| Crystal | Symmetry | Case | experiment | Theory | Remark | Result |
|---|---|---|---|---|---|---|
| NaLi3H4 | Pmmm | +1.5% biaxial strain in the (100) plane | - | DFT-LDA | - | electron effective mass 0.35 m_e |
| tetragonal Bi2O2Se | I4/mmm | +0.75% axial strain in the [001] direction | - | HSEsol | - | calculated minimum direct energy gap 2.017 eV |
| Rb3K3MnO4 | P63mc | - | - | r2SCAN meta-GGA | - | net magnetic moment μ 0.00 μB/atom |
| hexagonal PbSnSSe | P-6m2 | P = 0.5 GPa | - | r²SCAN+rVV10 | - | volume change -3.435 % |
| monoclinic Pt2PdNiSi4 | Pm | ε_biax = +2% in the (100) plane | - | DFT (PBEsol) | - | longest center-to-vertex distance in the Si coordination polyhedron 2.734 Å; out-of-plane strain ε_⊥ for the (100) orientation -1.676 % |
| WS2 | - | two-dimensional crystal | - | DFT (PBEsol) | - | electron affinity χ 3.62 eV |
| rhombohedral Si2CGe | R3m | +3% axial strain in the [0001] direction | - | DFT (PBE) | doubtful | Fermi-surface average of v_F 7.707 10⁵ m/s |
| PdNi5Al6 | C2/m | -0.75% biaxial strain in the (010) plane | - | DFT (PBEsol) | - | density of states within about 0.4 eV of the Fermi energy 0.406 states/eV per atom; energy relative to the unstrained structure 0.620 meV/atom; avg. in-plane stress (+ = tension) -1.059 GPa |
| trigonal HgZnSeTe | P3m1 | - | - | DFT (PBEsol) | - | lowest optical-branch frequency at the BZ center (negative for an imaginary mode) 26.02 1/cm |
| rhombohedral Sb | R-3m | - | - | r2SCAN meta-GGA | - | density of states within about 0.4 eV of the Fermi energy 0.130 states/eV per atom |
| trigonal Ge2SbGaTe5 | P3m1 | ε_biax = -4.5% in the (0001) plane | - | rev-vdW-DF2 | - | out-of-plane strain ε_⊥ for the (0001) orientation 4.626 % |
| tetragonal Sc4InN5 | I4/mmm | +2% axial strain in the [110] direction | - | PET-OMat-S+D3(BJ) (machine-learned potential) | - | volume per atom 11.7 Å^3/atom |
| tetragonal YGe2NbO8 | I-4 | +2% axial strain in the [100] direction | - | DFT (PBEsol) | - | volume per atom 10.6 Å^3/atom |
| hexagonal Zr3Si3N8 | P-6 | - | - | r2SCAN meta-GGA | - | electron effective mass 0.48 m_e |
| monoclinic HfPtS2Se2 | Pm | strained +6.75% in shear between [010] and [100] | - | PET-OMAD-S+D3(BJ) (machine-learned potential) | - | lowest optical-branch frequency at the BZ center (negative for an imaginary mode) 75.21 1/cm |
| trigonal Al2PAs | P3m1 | strained +2.4% in shear between [1-100] and [0001] | - | DFT (PBEsol) | doubtful | electron effective mass 0.32 m_e |
| orthorhombic In3GaSbBi3 | Pmm2 | +0.5% axial strain in the [100] direction | - | PET-OMat-S (machine-learned potential) | - | volume per atom 29.9 Å^3/atom |
| trigonal Al3P2As | P3m1 | strained +1.12% in shear between [11-20] and [1-100] | - | HSE06@PBE | - | calculated energy gap 1.96 eV |
| GaVO4 | Cmmm | - | - | PET-OMAD-S (machine-learned potential) | without LO-TO splitting | highest-frequency Γ mode without LO–TO splitting 791 1/cm |
| cubic KLaZr2O6 | Fm-3m | - | - | HSEsol | - | calculated energy gap 4.29 eV |
| trigonal In2ScAlO4 | P-3m1 | - | - | PBE+U | without LO-TO splitting | highest-frequency Γ mode without LO–TO splitting 604 1/cm |
| Ti3MoCN | Imm2 | -1.5% uniaxial strain along [010] | - | DFT (PBEsol) | - | volume per atom 12.4 Å^3/atom |
| HfNb2N3 | C2/m | on the lattice of TaNb2N3 | - | DFT (PBEsol) | - | density of states within about 0.4 eV of the Fermi energy 0.377 states/eV per atom |
| NiCuAl2 | Cm | on the lattice of AgCuAl2 | - | WC | - | density of states within about 0.2 eV of the Fermi energy 0.344 states/eV per atom; Fermi-surface average of v_F 6.596 10⁵ m/s |
| trigonal LiAgB2Si2 | P-3m1 | - | - | DFT (PBE) | - | volume per atom 13.6 Å^3/atom |
| tetragonal In2Al5Sb7 | I-4m2 | - | - | DFT (PBEsol) | - | electron effective mass 0.06 m_e |
| rhombohedral Ru4GeSi3 | R3 | ε_biax = +3.6% in the (11-20) plane | - | r2SCAN meta-GGA | - | lowest optical-branch frequency at the BZ center (negative for an imaginary mode) 139.8 1/cm |
| tetragonal Ba2SnTiO6 | P4/mmm | +4.5% biaxial (001) strain at constant perpendicular cell length | - | PET-OMat-S (machine-learned potential) | without LO-TO splitting | highest-frequency Γ mode without LO–TO splitting 607 1/cm |
| MnCoTe2 | Pmma | -2% biaxial strain in the (001) plane | - | SevenNet-l3i5 (machine-learned potential) | - | volume per atom 17.2 Å^3/atom |
| w-AlN | - | - | AlN (F-43m): highest zone-centre phonon = 646 cm⁻¹ (film, infrared spectroscopic ellipsometry) | DFT (PBEsol) | without LO-TO splitting | highest-frequency Γ mode without LO–TO splitting 715 1/cm |
| monoclinic Cd8S4Se3Te | Pm | - | - | DFT (PBE) | - | smallest first-neighbour distance of cadmium 2.552 Å; longest center-to-vertex distance in the Cd coordination polyhedron 2.831 Å |
| monoclinic Sr2Ga3Al5 | P2 | P = 4 GPa | - | DFT (PBEsol) | - | longest center-to-vertex distance in the Sr coordination polyhedron 3.515 Å; volume change -5.903 % |